compound & space group & system & experiment & method & remark & result \\
\hline
Ta$_3$GeSi$_5$ & Cm, monoclinic & - & - & PET-OMat-S (machine-learned potential) & without LO-TO splitting & top optical phonon 338 cm-1 \\
ZrSi$_2$O$_6$ & C2, monoclinic & - & - & GGA-PBEsol & - & theoretical smallest direct gap 5.440 eV \\
Ag2S & Cmcm & +3% uniaxial strain along [100] & unstrained Ag2S (P21/c): volume = 18.95 Å³/atom (diffraction) & MACE-MPA-0+D3(BJ) (machine-learned potential) & doubtful: it relaxed to a cell whose proportions differ from the given one's by over 8% & volume 19.1 Å³/atom \\
CrCl$_3$ & - & atomically thin sheet & - & HSEsol & - & largest spin moment on one atom 2.976 μB \\
WMoO6 & P21 & - & - & GGA-PBEsol & doubtful & hole mass (harmonic mean over directions) 1.693 m_e \\
Mg$_2$ZnO$_3$ & P$\bar{3}$m1, trigonal & - & - & AM05+U & - & volume 9.3 Å³/atom \\
hexagonal GaN & - & -1% biaxial strain in the (0001) plane & unstrained GaN (P63mc): volume = 11.52 Å³/atom (diffraction) & r²SCAN & - & volume 11.2 Å³/atom \\
TiVHfS6 & - & sheet & - & r2SCAN+rVV10 & - & electron affinity 6.12 eV \\